In<sub>2</sub>MgGeN<sub>4</sub> in Pmm2, #25 by DFT-r2SCAN -> density ρ 5.966 g cm⁻³, ⟨d<sub>NN</sub>⟩ 2.023 Å, unit-cell edge length a 3.513 Å, unit cell dimension b 4.620 Å, c 6.561 Å, average of the 5 shortest interatomic distances from the Ge site 2.097 Å
Zn<sub>2</sub>PtGe in P6<sub>3</sub>/mmc, #194 by DFT-r2SCAN -> density ρ 10.40 g cm⁻³, ⟨d<sub>NN</sub>⟩ 2.545 Å, unit-cell edge length a 4.295 Å, c 7.966 Å, average of the 11 shortest interatomic distances from the Pt site 2.697 Å
FeAl<sub>2</sub>Mg<sub>2</sub>S<sub>6</sub> in C2/m, #12 by DFT-r2SCAN -> density ρ 3.018 g cm⁻³, ⟨d<sub>NN</sub>⟩ 2.427 Å, unit-cell edge length a 6.114 Å, unit cell dimension b 10.69 Å, c 6.255 Å, angle β between the conventional lattice vectors a and c 109.2 °
SnAu<sub>6</sub>Pd in I4/mmm, #139 by DFT-r2SCAN -> density ρ 16.52 g cm⁻³, ⟨d<sub>NN</sub>⟩ 2.888 Å, unit-cell edge length a 4.084 Å, c 16.96 Å, average of the 12 shortest interatomic distances from the Sn site 2.926 Å
MnUBa<sub>2</sub>S<sub>6</sub> in Fm-3m, #225, +1.5% uniaxial strain parallel to [110] by DFT-PBEsol -> density ρ 5.281 g cm⁻³, ⟨d<sub>NN</sub>⟩ 2.625 Å, shortest bond length from U to its first coordination sphere 2.513 Å, longest U bond length in the first coordination shell 2.523 Å, average lateral strain -0.462 %
AgPd<sub>3</sub> in Cmmm, #65 by DFT-PBEsol -> density ρ 11.82 g cm⁻³, ⟨d<sub>NN</sub>⟩ 2.742 Å, unit-cell edge length a 5.505 Å, unit cell dimension b 7.947 Å, c 2.742 Å, average of the 12 shortest interatomic distances from the Ag site 2.768 Å
double perovskite WCuSr<sub>2</sub>O<sub>6</sub> by DFT-r2SCAN -> density ρ 6.894 g cm⁻³, ⟨d<sub>NN</sub>⟩ 2.071 Å, unit-cell edge length a 5.388 Å, c 8.604 Å, average of the 6 shortest interatomic distances from the W site 1.925 Å; vs experimental value: a = 5.428, c = 8.413 Å (powder XRD)
RhAgK<sub>2</sub>Cl<sub>6</sub> in Fm-3m, #225 by DFT-HSE06 -> density ρ 3.284 g cm⁻³, ⟨d<sub>NN</sub>⟩ 2.621 Å, unit-cell edge length a 10.05 Å, average of the 12 shortest interatomic distances from the K site 3.556 Å